Sr2ErBiO6 in P21/c; HSE06 (remark: 4f levels left out); theoretical energy gap 3.97 eV
Sr2Pb3O8 in C2/m; HSE06; ΔEf -1.51 eV/atom
Ta6TeSe2 in C2/m; r2SCAN+D4; net spin moment 0.00 μB per atom
europium monoxide in Fm-3m; HSE06; V/N 16.8 Å^3/atom; vs observed: volume = 17.01 Å³/atom (diffraction)
CoNi2 in Immm; r2SCAN; ΔEf -0.01 eV/atom
LaMnGe2 in Cmcm; r2SCAN; net spin moment 0.00 μB per atom
ZrNb3C4 in R-3m; r2SCAN+rVV10, quasi-harmonic to first order; αV/3 at room temperature (r2SCAN) 6.5 ×10⁻⁶ K⁻¹; average linear thermal expansion coefficient from 300 to 1000 K calculated with r2SCAN 7.7 ×10⁻⁶ K⁻¹; average Grüneisen parameter at room temperature (r2SCAN) 2.11; (∂P/∂T)_V at room temperature (r2SCAN) 5.64 MPa/K
Zr2Se in Pnnm; r2SCAN; rigidity modulus 60 GPa; Young's modulus 155 GPa
pyrochlore gadolinium hafnate; HSE06; theoretical Eg^dir 5.04 eV
pyrochlore lutetium titanate in Fd-3m, ion: Cu, by: interstitial, directions: 1; r2SCAN (on a learned potential's structures, which DFT didn't relax again where its forces were small, with any size correction from that potential's own relaxations); lowest energy barrier for long-range migration of interstitial Cu 0.768 eV
CsLaMgTe3(010) slab in Cmcm; r2SCAN+rVV10; ionization potential (IP) 3.69 eV
Sm3InS6 in Pnnm; r2SCAN; V/N 22.4 Å^3/atom; vs observed: volume = 21.95 Å³/atom (diffraction)
La3AlO6 in Cmc21; r2SCAN; average sound velocity vm 3.26 km s⁻¹; longitudinal sound velocity along the fastest direction 6.37 km s⁻¹; minimum sound velocity over all directions 2.46 km s⁻¹; Zac (polycrystalline) 33.1 MRayl; κ_min (Cahill, 300 K) 0.91 W m⁻¹ K⁻¹
Zn3SeS2 in Imm2; r2SCAN; ΔEf -0.93 eV/atom
PtGeS(100) slab in Pca21; r2SCAN (remark: on (100), C next to Ge, H to Pt); r²SCAN barrier height Eb for dissociative chemisorption of gaseous CH4 1.052 eV; r²SCAN barrier height ΔE‡ for dissociating adsorbed CH4 1.15 eV; CH4 dissociation TS energy (r2SCAN) 1.05 eV; r2SCAN dissociative adsorption energy of CH4 (adjacent fragments) -1.17 eV
Zr4PtGa in P4/mcc, (110) surface; r2SCAN; surface energy 1.91 J/m2